Task: estimate the PBE+D3(BJ)+SOC result for fcc Ag.
Answer: calculated band gap 0.00 eV
Experimentally, it has a band gap of 0 eV (a metal, no gap).

Q: What does PBE give for a 2D sheet of ordered Hf0.5Ti0.5Se2 (C2/m) (1L) (remark: doubtful)?
A: The density of states within about 0.2 eV of the Fermi level is 0.177 states/eV per atom.

Task: estimate the PBEsol result for the (100) surface of AlBP2 (C2/m) (17.6 Å film).
Answer: density of states within about 0.2 eV of the Fermi level 0.156 states/eV per atom

Q: What does PBE give for a (100)-oriented tetragonal rutile VO2 surface (11.5 Å thin film)?
A: The work function is 5.85 eV.
As measured, VO2 (P21/c) has a work function of 4.81 eV.

Q: What does r2SCAN give for Co3 Ge1 Mo3 Si2 Sn1 (Pm)?
A: The density of states within about 0.4 eV of the Fermi level is 0.824 states/eV per atom.

Task: estimate the PBEsol result for ordered WGe0.25Si1.75 (Amm2).
Answer: density of states within about 0.4 eV of the Fermi level 0.160 states/eV per atom

Q: What does PBEsol give for In2 N5 Sc2 Y1 (Immm)?
A: The lowest optical phonon at the zone centre (negative if imaginary) is 104.4 cm⁻¹.

Task: estimate the rev-vdW-DF2 result for a sheet of B2O3 (R-3c) (3 layers).
Answer: electron affinity 2.56 eV

Task: estimate the PBE result for a (110)-oriented Au1 In1 Mn1 Zr1 surface (P4mm) (4.9 Å thin film).
Answer: work function 4.17 eV

Q: What does PBE+D3(BJ) give for a 2D sheet of Cu1 O2 Sn1 (P4mm) (2-layer stack) (remark: doubtful)?
A: The cleavage energy is 0.45 J/m².

Task: estimate the PBEsol result for a (010)-oriented ordered Mg0.75Zn0.25O surface (C2/m) (7.5 Å thin film).
Answer: electron affinity 3.29 eV

Q: What does PBEsol give for the neutral Se vacancy (site 2 of 4) in a sheet of Bi1 Sb3 Se4 Te2 (20 atoms per supercell, pure elements as reference)?
A: The formation energy is 1.36 eV.